First-principles data

When Ru substituting for Co in Hf2MnCo3 in R-3m (1 in 12) is calculated with PBEsol (remark: doubtful), the net spin moment of the cell is 9.801 μB.
When a substitutional P impurity at the Se site (site 4 of 5) in trigonal Hf4S5Se5Zr in P3m1 (1 in 15) is calculated with r²SCAN+rVV10, the calculated gap between filled and empty levels is 0.000 eV.
When a substitutional I impurity at the Cl site in a sheet of Cl2HfS2 (1 in 12) is calculated with MACE-MPA-0 (machine-learned potential), the substitution energy is 1.12 eV.
We ran PBEsol on a thin film exposing the (010) face of CrMo (about 11 Å thick ({110} on the underlying cubic axes), with Ti for the outermost Cr) and found that its work function is 4.83 eV.
We ran r²SCAN+D3(BJ) on orthorhombic CGeSiSn in Pmm2 and found that its formation energy is 0.45 eV per atom.
When a neutral Co vacancy (site 4 of 4) in tetragonal Co7Fe8Ni in I4/mmm (32-atom cell) is calculated with PBEsol, the density of states within about 0.4 eV of the Fermi level is 0.890 states/eV per atom, the spin polarisation near the Fermi level is -63.96 %, the net spin moment of the cell is 67.34 μB and the largest spin moment on one atom is 2.788 μB.
We ran mTASK on substitutional Co (site 2 of 2) in trigonal S (sulfur) in P3_2 (1 in 27) and found that its net spin moment of the cell is 3.014 μB and its largest spin moment on one atom is 2.421 μB.
When the (110) surface plane of tetragonal Au3Mg2Ti in P4/mmm (6.7 Å film) is calculated with r2SCAN, the mean distance to the nearest neighbour is 2.759 Å, the distance between the film's outermost nuclei is 4.775 Å and the shortest distance between two atoms is 2.726 Å.
We ran N12 on a neutral Cl vacancy (site 1 of 2) in tetragonal Cl5Cs2Ni in I4mm (32-atom cell) and found that its net spin moment of the cell is 2.938 μB and its largest spin moment on one atom is 0.669 μB.
We ran v2-sregTM on a substitutional Pd impurity at the Ni site (next to 4 Fe, 4 Ni and 4 Pt) in tetragonal CoFe3Ni3Pt in P4mm (1 in 12) and found that its density of states within about 0.4 eV of the Fermi level is 0.817 states/eV per atom, its spin polarisation near the Fermi level is -43.69 %, its net spin moment of the cell is 47.66 μB and its largest spin moment on one atom is 2.779 μB.
When a substitutional Bi impurity at the Te site in a sheet of Si2Te (1 in 8) is calculated with PBEsol (remark: doubtful: the k-mesh, or the interpolation on it, may be too coarse), the work function is 4.06 eV.
When rhombohedral AsPSc2 in R-3m is calculated with HSE06, the density of states within about 0.2 eV of the Fermi level is 0.086 states/eV per atom.
When monoclinic FeNi8Pt2 in C2/m is calculated with HISS, the density of states within about 0.4 eV of the Fermi level is 0.277 states/eV per atom.
When monoclinic AsCa2H2PZn2 in Cm is calculated with PET-OMat-S (machine-learned potential), the bulk modulus is 56 GPa.
We ran LDA on the (010) surface of WAs2 in C2/m (9.9 Å film) and found that its density of states within about 0.2 eV of the Fermi level is 0.454 states/eV per atom.
When the (100) surface plane of tetragonal Co4Sb2Sc in P4_2/mnm (10.9 Å film) is calculated with r2SCAN, the work function is 4.50 eV.
We ran r2SCAN on a neutral Ru antisite on the Co site in tetragonal CoCrRu2 in P4/mmm (32-atom cell) (remark: doubtful) and found that its density of states within about 0.4 eV of the Fermi level is 0.964 states/eV per atom, its spin polarisation near the Fermi level is -18.93 %, its net spin moment of the cell is 2.61 μB and its largest spin moment on one atom is 2.659 μB.
We ran DD-r²SCANH on CuInTe2 in I-42d and found that its calculated widest gap near the Fermi level is 0.894 eV and its calculated gap between filled and empty levels is 0.894 eV. When it is measured, the band gap is 0.95 eV.
We ran BLYP on a substitutional Li impurity at the Si site in scheelite-type zirconium silicate (1 in 4) and found that its calculated widest gap near the Fermi level is 3.516 eV and its calculated gap between filled and empty levels is 0.000 eV. As measured, undoped ZrSiO4 (phase not stated) has a band gap of 6.5 eV (approximate).
When orthorhombic LiS (lithium disulfide) in Fmmm is calculated with optB88-vdW, the calculated band gap is 1.38 eV.
When orthorhombic AlAu in Pnma is calculated with HSE06, the calculated band gap is 0.00 eV. In the lab, AlAu (phase not stated) shows a band gap of 0 eV (metallic, no gap).
When MgS2C2O6F6 in R-3 is calculated with HSE06+D3, the calculated band gap is 9.06 eV.
We ran HSE06 on a thin film exposing the (010) face of MgTe (magnesium telluride) (about 14 Å thick, with S for the outermost Te) and found that its calculated smallest direct gap is 2.679 eV.
When a neutral Nb antisite on the vanadium site in tetragonal Nb3Ta4V in P4/mmm (32-atom cell, from the pure elements) is calculated with r²SCAN+D3(BJ), the formation energy is 0.00 eV.
We ran r²SCAN+SOC on a neutral Si vacancy (9-fold site) in monoclinic La2PtSi2 in C2/m (30-atom cell) and found that its density of states within about 0.4 eV of the Fermi level is 0.642 states/eV per atom.
When tetragonal Ge3Nb4W in I4/mcm is calculated with r2SCAN, the density of states within about 0.4 eV of the Fermi level is 0.525 states/eV per atom.
When the (010) surface of wolframite-type GaTaO4 in P2/c (11.2 Å film) is calculated with r2SCAN, the surface energy is 1.48 J/m².
We ran PBEsol on triclinic MgPb3SSeTe2 in P1 and found that its density is 7.490 g/cm³, its mean distance to the nearest neighbour is 2.908 Å, its mean distance from S to its 6 nearest neighbours is 2.932 Å and its mean distance from Te to its 6 nearest neighbours is 3.129 Å.
When a neutral Na vacancy (site 1 of 2) in Na2CdPbO4 in P2/m (32-atom cell, from the pure elements) is calculated with r2SCAN, the formation energy is 4.36 eV.
When tetragonal Ag2MgPt5 in I4/mmm is calculated with EAM (force field), the volume is 15.5 Å³ per atom.
We ran rev-vdW-DF2 on Al substituting for Sn in α-Sn in Fd-3m (3.12% Al) (remark: doubtful) and found that its density of states within about 0.4 eV of the Fermi level is 0.159 states/eV per atom.
When a substitutional vanadium impurity at the Ti site in monoclinic Fe2TiO5 (ferric titanate) in C2/c (1 in 4) is calculated with PBE0-1/3, the calculated widest gap near the Fermi level is 4.670 eV, the calculated gap between filled and empty levels is 4.670 eV, the net spin moment of the cell is 1 μB and the largest spin moment on one atom is 4.129 μB. In experiments on undoped Fe2TiO5 (Cmcm), the band gap is 2.1 eV.